Benchmark for Ho4Si2O7S3 (I41/amd)

Volume. Calculations give 14.24 Å³/atom with r2SCAN. In the lab it is 14.45 Å³/atom (diffraction).